## Ti4CoNi3Si4 (Pm, monoclinic), under uniaxial strain of -3% in the [010] direction
r2SCAN results
calculated band gap: 0.0 eV

## Ba2Ir2Al7Tl (P2/m, monoclinic)
PBEsol results
remark: without LO-TO splitting
highest zone-center phonon: 465 cm-1

## Sn3S3Se2Te (P3m1), -0.8% biaxial strain in the (0001) plane
rev-vdW-DF2 results
remark: doubtful: the average over energy may be far from the value at the Fermi level itself, and can even change the other way
density of states within about 0.2 eV of the Fermi level: 0.205 states/eV per atom

## hexagonal lanthanum oxysulphide (P-3m1, trigonal), under biaxial strain of +4.5% in the (0001) plane
optB86b-vdW results
volume: 21 Å³/atom
experiment: unstrained La2O2S (P-3m1): volume = 19.70 Å³/atom (diffraction)

## vanadium(IV) oxide(R), under uniaxial strain of +1.5% in the [110] direction
LDA results
density of states within about 0.2 eV of the Fermi level: 0.587 states/eV per atom
spin polarisation near the Fermi level: 69.70 %
largest spin moment on one atom: 0.953 μB

## PdPt2SbTe (P21/m, monoclinic)
r2SCAN results
density: 12.16 g/cm³
mean distance to the nearest neighbour: 2.620 Å
lattice constant a: 6.441 Å
lattice constant b: 4.035 Å
lattice constant c: 7.842 Å
β of the conventional cell: 90.80 °

## HfNbS3Te (P3m1, trigonal), under uniaxial strain of +0.75% in the [1-100] direction
PBEsol+DMFT results
largest lasting moment of a d shell in the paramagnet: 0.265 μB
largest instantaneous moment of a d shell: 1.694 μB
mass enhancement of the quasiparticles: 1.182

## Pu (plutonium) (P21/m, monoclinic)
OFR2 results
remark: doubtful
volume: 17 Å³/atom
experiment: Pu (Fm-3m): volume = 24.89 Å³/atom (diffraction)